Formula  Space group  Case  Theory  Remark  Result  experiment
MnFe4(115) slab  No. 69  -  DFT (r2SCAN)  -  work function 4.65 eV  -
BaRh3Si2(011) slab  No. 74  -  DFT (r2SCAN)  -  surface energy 1.38 J/m2  -
Ni2V4O9  No. 9  -  r2SCAN+rVV10  -  volume 9.6 Å³/atom  -
Cs3Tb2Br9(21-31) slab  No. 167  -  r2SCAN+rVV10  -  surface energy 0.21 J/m2  -
Ag3AsS4  No. 31  -  r2SCAN, with the LDA for the positron  -  positron lifetime in the perfect crystal 235 ps  -
YPS4  No. 142  -  r2SCAN+rVV10  -  bulk modulus 48 GPa  -
AuInSe2  No. 121  -  r2SCAN+rVV10  -  formation energy -0.43 eV/atom  -
AgTa3O8  No. 72  -  a fit to the RPA's screening (on r2SCAN's bands)  -  inverse range of the screening 1.45 Å⁻¹  -
NaYSe2  No. 59  -  an estimate of Ce³⁺'s light (PBEsol ΔSCF and a learned potential's force constants, scaled to measurement)  -  estimated energy of Ce³⁺'s 5d-4f emission 2.43 eV  -
Sr3MnTi2O9  No. 164  -  r2SCAN+U  -  density 5.32 g/cm³; energy above competing phases -1 meV/atom  -
La3Co2Al3  No. 12  neutral V_Co center, μ_Co at the Co-rich limit  DFT (r2SCAN)  -  formation energy 0.65 eV  -
Mn3Al2B2(041) slab  No. 65  -  DFT (r2SCAN)  -  surface energy 1.89 J/m2  -
B1 SrO  -  -  r2SCAN+rVV10  -  shear modulus 61 GPa; Young's modulus 152 GPa  shear modulus = 58.72 GPa (rock salt, single crystal, 300 K, Hill average from single-crystal constants, ultrasonic pulse), Young's modulus = 143 GPa (cubic, polycrystal, 293 K, isotropic average from single-crystal data)
MgHgSi2As4  No. 82  -  DFT (r2SCAN)  -  formation energy -0.24 eV/atom  -
AgIn3As2Te2  No. 115  -  HSE06 with spin-orbit coupling where it matters, averaged at 300 K, over all directions  -  mean hole mass in HSE06 0.38 mₑ  -
CdAlSbTe  R3m  -  a search for surface states (r2SCAN)  -  calculated reach of empty surface states into the gap 0.00 eV; calculated reach of filled surface states into the gap 0.00 eV; calculated part of the gap that surface states fill 0.00 eV  -
ZrNi2Rh  No. 63  -  DFT (r2SCAN)  -  volume 13.7 Å³/atom  -
Nb2In(001) slab  No. 139  -  DFT (r2SCAN)  -  surface energy 1.77 J/m2  -
MnAl2Si  No. 194  -  r2SCAN+rVV10  -  net magnetic moment 0.00 μB/atom  -
NbBe3  No. 166  face: (0 0 1)  DFT (r2SCAN)  -  mean surface energy of the equilibrium shape 2.82 J/m²; share of the equilibrium shape on its main form of face 24 %; flatness of the equilibrium shape 1; elongation of the equilibrium shape 1.03; sphericity of the equilibrium shape 0.97; formation energy of a 5 nm particle -0.030 eV per atom  -
Y5Si4(001) slab  No. 92  -  DFT (r2SCAN)  -  surface energy 1.16 J/m2  -
ZnGa  Cmcm  -  DFT (r2SCAN)  -  density 7.01 g/cm³; energy above competing phases 50 meV/atom; cohesive energy 2.10 eV/atom; states at Fermi level 0.27 per eV per atom  -
Lu2AuHg  No. 225  -  DFT (r2SCAN)  -  formation energy -0.70 eV/atom  -
Ba7PdAl16O32  No. 1  -  r2SCAN0  the magnetic order is undecided  largest atomic moment 1.33 μB; magnetisation 0.03 T  -